Calculated properties

crystal	space group	functional	remark	result	experiment
Ca2Re2Si2B	I4/mmm	DFT-r2SCAN	-	density 6.68 g/cm³; cohesive energy 5.35 eV/atom; states at Fermi level 0.45 per eV per atom	-
Eu2SBr2	P-3m1	r²SCAN+rVV10	-	energy of formation -2.34 eV per atom	-
CrI2	I4_1/amd	r²SCAN+rVV10	-	density 5.09 g/cm³; energy above competing phases -19 meV/atom; cohesive energy 2.81 eV/atom	CrI2 (monoclinic, C2/m): density 5.196 g/cm³; CrI2 (phase not stated): cohesive energy 2.65 eV per atom (heats of formation)
CoRh2O4	Fd-3m	DFT-r2SCAN	-	largest atomic moment 2.38 μB; magnetisation 0.00 T; lead of parallel spins over the best other order -10 meV per magnetic atom	ordered moment 3.11 μB (cubic spinel, for Co, 4 K, neutron powder diffraction)
Co3Si4O12	C2/m	DFT-r2SCAN	-	density 3.66 g/cm³; energy above competing phases 89 meV/atom; cohesive energy 5.85 eV/atom	-
NiAu(CN)3	C2/m	DFT-r2SCAN	-	density 4.54 g/cm³; energy above competing phases 450 meV/atom; cohesive energy 5.22 eV/atom	-
Sc4N2S3	Pnnm	DD-RSH-CAM	-	calculated excess of the least direct gap over the band gap by DD-RSH-CAM 0.03 eV	-
LiCo6O7	P1	r²SCAN+U	-	largest atomic moment 2.74 μB; magnetisation 0.07 T; lead of parallel spins over the best other order -96 meV per magnetic atom	-
ThFeP	I4_1md	DFT-r2SCAN	the magnetic order is undecided	net moment 0.00 μB per atom	-
CNI	R3m	r²SCAN+D4	-	density 3.27 g/cm³; energy above competing phases 595 meV/atom	-
Cs2AgP	Cmcm	DFT-PBE	-	density 4.64 g/cm³; energy above competing phases -102 meV/atom; cohesive energy 2.18 eV/atom	-
CeMgF6	P2_1/c	r²SCAN+U, harmonic	-	lowest optical phonon at Γ (negative if imaginary) by r2SCAN+U 46 cm⁻¹; highest phonon at Γ without the LO shift by r2SCAN+U 579 cm⁻¹; lowest phonon among the waves that double the cell (negative if imaginary) by r2SCAN+U 33 cm⁻¹; most imaginary phonon (negative, or 0 if there is none) by r2SCAN+U 0 cm⁻¹; top of the phonon spectrum by r2SCAN+U 598 cm⁻¹; mean phonon frequency by r2SCAN+U 253 cm⁻¹	-
Zn2GaPN4	I-42m	r²SCANh	-	energy of formation -0.58 eV per atom	-
BaSr2WO6	R3	DFT-HSE06	-	calculated least direct gap 4.59 eV	-
ordered Zr0.5Ti0.5Cu	Fm-3m	DFT-r2SCAN	-	density 6.92 g/cm³; energy above competing phases 57 meV/atom; cohesive energy 4.64 eV/atom; states at Fermi level 0.51 per eV per atom	-
BI3	P6_3/m	r²SCAN+D4	-	lattice energy 56.0 kJ/mol	-